First-principles data

DFT (PBEsol) run on Ga3AlPAs3 (P3m1) (remark: without LO-TO splitting) finished: highest Γ-point phonon frequency = 375 1/cm
HSE06 hybrid DFT run on KLiTlTaSe4 (I222) (remark: without LO-TO splitting) finished: highest Γ-point phonon frequency = 288 1/cm
r2SCAN meta-GGA run on rutile titanium(IV) oxide (P42/mnm), [110]–[001] shear strain: +3.6% (remark: without LO-TO splitting) finished: highest Γ-point phonon frequency = 812 1/cm [measured: unstrained TiO2 (rutile, P42/mnm): highest zone-centre phonon = 826 cm⁻¹ (Raman-active B2g mode)]
r2SCAN meta-GGA run on Cd2Sn2BiAs3 (C2) (remark: without LO-TO splitting) finished: highest Γ-point phonon frequency = 216 1/cm
r2SCAN meta-GGA run on BaMgF4 (Cmcm) (remark: without LO-TO splitting) finished: highest Γ-point phonon frequency = 559 1/cm
PET-OMat-S (machine-learned potential) run on Zr3AlC (Pm-3m), lattice parameters set to Ti3AlC values (remark: without LO-TO splitting) finished: highest Γ-point phonon frequency = 821 1/cm
PET-OMAD-S (machine-learned potential) run on scheelite-type scandium orthovanadate (I41/a) (remark: without LO-TO splitting) finished: highest Γ-point phonon frequency = 811 1/cm [measured: highest zone-centre phonon = 826.1 cm⁻¹ (powder, Raman)]
PET-OMAD-S (machine-learned potential) run on Zn3In2O6 (R3m), +3% biaxial strain in the (0001) plane, other dimensions held (remark: without LO-TO splitting) finished: highest Γ-point phonon frequency = 611 1/cm
r2SCAN meta-GGA run on A-type yttrium(III) oxide (P-3m1), +2.4% biaxial (0001) strain at constant perpendicular cell length (remark: without LO-TO splitting) finished: highest Γ-point phonon frequency = 467 1/cm [measured: unstrained Y2O3 (Ia-3): highest zone-centre phonon = 592 cm⁻¹ (powder, Raman)]
r2SCAN meta-GGA run on Nb4Co3Ir (I4/mmm), -4.5% [110] uniaxial strain (remark: without LO-TO splitting) finished: highest Γ-point phonon frequency = 278 1/cm
r2SCAN meta-GGA run on Ga7As4Sb3 (R3m) (remark: without LO-TO splitting) finished: highest Γ-point phonon frequency = 262 1/cm
DFT-LDA run on HfRuIrGa (F-43m) (remark: without LO-TO splitting) finished: highest Γ-point phonon frequency = 209 1/cm